Simulation summary

We ran LDA on As at the S position (As_S) in ordered ZrS0.4Se1.6 (space group P-1) (on 1 of 4 sublattice sites) (remark: doubtful: it includes the strain energy of another functional's geometry) and found that its ΔE_sub is 2.45 eV. When Hg substituting for In in SrMg2PtIn (space group I4mm) (1 in 5) is calculated with PET-MAD-S 1.6 (machine-learned potential), the ΔE_sub is -0.19 eV. We ran BEEF-vdW on Ni at the Fe position (Ni_Fe) (site 2 of 2) in MnFe3Al4 (space group P4/mmm) (on 1 of 12 sublattice sites) and found that its electronic density of states near the Fermi level (within about 0.4 eV) is 0.850 states/eV per atom, its spin polarization P close to the Fermi level is -38.36 %, its total magnetization of the cell is 15.03 μB and its maximum spin magnetic moment on a single atom is 2.709 μB. When Bi substituting for Fe (site 2 of 4) in Fe13Ge3 (space group Pm-3m) (1 in 26) is calculated with r2SCAN, the a is 5.827 Å, the doped-site bond distance d_avg, averaged over the 8 nearest neighbours is 2.644 Å and the ΔV/V (per-atom volumes) is 3.056 %. We ran r2SCAN on the CsRbCd2P2 (11-20) surface (space group P-3m1) (11.0-Å-thick slab) and found that its E_vac − E_VBM is 3.63 eV. When güggenite (MgCu2O3) is calculated with r2SCAN, the electronic density of states near the Fermi level (within about 0.4 eV) is 0.369 states/eV per atom. When a neutral La vacancy in LaHfNbN3 (space group P21/m) (24-atom cell, from the pure elements) is calculated with r²SCAN+SOC (remark: doubtful: it includes the strain energy of another functional's geometry), the E_form is 4.07 eV. We ran PBEsol on Fe2PdNi (space group I4/mmm) and found that its lowest Γ-point phonon frequency excluding acoustic modes (imaginary reported as negative) is 159.2 1/cm. When the Ga2Al2N3P (11-20) surface (space group R3m) (4.9-Å-thick slab) is calculated with PBEsol, the E_vac − E_VBM is 4.94 eV. We ran HISS on a neutral V-on-W antisite in Zr2V3W (space group R-3m) (24-atom cell) and found that its electronic density of states near the Fermi level (within about 0.4 eV) is 1.237 states/eV per atom. We ran vdW-DF-cx on InBi (space group P4/nmm) and found that its electronic density of states near the Fermi level (within about 0.4 eV) is 0.354 states/eV per atom. We ran r2SCAN on the (11-20) surface of ThCd2 (space group P6/mmm) (5.0 Å film) and found that its surface energy per unit area is 0.98 J/m². We ran r2SCAN on the CoCu2Al4 (100) surface (space group C2/m) (12.5-Å-thick slab) and found that its electronic density of states near the Fermi level (within about 0.2 eV) is 0.486 states/eV per atom. When Y3NiAl3Ge2 (space group P-62m) is calculated with r²SCAN+rVV10, the V/N is 19.1 Å³/atom. Experimentally, it has a volume of 19.31 Å³/atom (diffraction). We ran HSE06 on a freestanding sheet of Cu2MoSe4 and found that its CBM depth below vacuum is 4.17 eV. When the (010) surface of Sc6ZnAl5 (space group Cmmm) (7.1 Å film) is calculated with r2SCAN, the mean nearest-neighbour (NN) spacing is 2.902 Å, the separation of the film's two opposite outermost atomic planes is 4.958 Å and the minimum nearest-neighbour distance is 2.881 Å. We ran r2SCAN on the (100) surface of RbMoPO5Cl (space group P4/nmm) (6.5 Å film) and found that its mean nearest-neighbour (NN) spacing is 1.798 Å, its separation of the film's two opposite outermost atomic planes is 6.482 Å and its minimum nearest-neighbour distance is 1.519 Å. When ordered Ba0.5Sr0.5Al (space group Cmcm) is calculated with r2SCAN (remark: doubtful: it includes the strain energy of another functional's geometry), the formation enthalpy is -0.24 eV per atom. We ran OFR2 on a neutral Ba vacancy defect (Vac_Ba) in Ba2Ag3Al4Sn (space group P-4m2) (cell size N_atoms = 30) and found that its electronic density of states near the Fermi level (within about 0.4 eV) is 0.542 states/eV per atom. We ran PBEsol on a neutral Te vacancy defect (Vac_Te) (next to 1 Hf and 2 Ti) in a sheet of Hf2TiSe4Te2 (cell size N_atoms = 27) and found that its electronic density of states near the Fermi level (within about 0.4 eV) is 0.423 states/eV per atom. We ran optB86b-vdW on the neutral Pt self-interstitial (Pt_i) in Ir2Pt6GeSi7 (space group Pm) (cell size N_atoms = 32) and found that its electronic density of states near the Fermi level (within about 0.4 eV) is 0.212 states/eV per atom. We ran PBEsol on Nb4Co5Ni3 (space group Pm) and found that its density is 9.487 g cm⁻³, its mean nearest-neighbour (NN) spacing is 2.469 Å, its a is 4.689 Å, its lattice constant b is 7.691 Å, its lattice constant c is 4.705 Å and its angle β between the conventional lattice vectors a and c is 119.7 deg. When the RbO2F2 (100) surface (space group C2/m) (10.0-Å-thick slab) is calculated with r2SCAN, the vacuum work function is 6.22 eV. When Cd at the Ga position (Cd_Ga) in Ba5Ga2Al3Sn (space group P-6m2) (on 1 of 6 sublattice sites) is calculated with PBEsol, the electronic density of states near the Fermi level (within about 0.4 eV) is 0.495 states/eV per atom. When neutral antisite Te on the S sublattice (Te_S) (site 3 of 6) in MgZn3S3Te (space group P3m1) (cell size N_atoms = 48) is calculated with r2SCAN, the mean outward NN displacement Δr around the defect is 0.235 Å and the greatest distance moved by any host atom is 0.316 Å. We ran GW (G0W0@r²SCAN) on vanadium at the Ti position in tetragonal PbTiO3 (x_V = 12.5%) and found that its calculated largest eigenvalue gap in the neighborhood of the Fermi level is 2.010 eV and its calculated HOMO-LUMO gap is 2.010 eV. When a neutral Mg vacancy (next to 9 Mg and 3 Y) in Mg5Y (space group R32) (24-atom cell, Mg-rich) is calculated with HSE06 (remark: doubtful: it includes the strain energy of another functional's geometry), the E_form is 1.15 eV. When Ta2W3C5 (space group Cm) is calculated with PBEsol, the electronic density of states near the Fermi level (within about 0.4 eV) is 0.494 states/eV per atom. We ran vdW-DF3-opt1 on Hg at the Zn position (Hg_Zn) in wurtzite ZnTe (space group P63mc) (on 1 of 18 sublattice sites) (remark: doubtful: it includes the strain energy of another functional's geometry) and found that its ΔE_sub is 0.76 eV. We ran HSE06 on SnZnO2 (space group Pm) and found that its calculated VBM–CBM gap is 1.80 eV. When a neutral H vacancy in K2NaCrH6 (space group Fm-3m) (30-atom cell) is calculated with TASK, the calculated largest eigenvalue gap in the neighborhood of the Fermi level is 1.511 eV and the calculated HOMO-LUMO gap is 1.511 eV. When a sheet of GeI2 (space group P63mc) (2 layers) is calculated with rVV10, the hole conductivity effective mass (directional harmonic mean) is 1.103 m_0.